Calculations on Co2B (space group P6222) with r2SCAN yield a net magnetic moment μ of 0.9 μ_B/atom. In experiments on Co2B (I4/mcm), the saturation moment per atom is 0.507 μB (printed per 3d atom).
Calculations on Na2ZnSi5 (space group I-42d) with r2SCAN+rVV10 yield a calculated density of 2.79 g/cm3, an energy relative to the most stable decomposition products of 4 meV per atom and an atomization energy per atom of 3.54 eV atom⁻¹.
Calculations on tetragonal dimolybdenum boride (space group I4/mcm) with r2SCAN yield a V/N of 12 Å³ per atom. When it is measured, the volume is 12.15 Å³/atom (diffraction).
Calculations on KBa6TaSi6F42(41-50) surface (space group R-3) with r2SCAN yield an IP of 9.0 eV.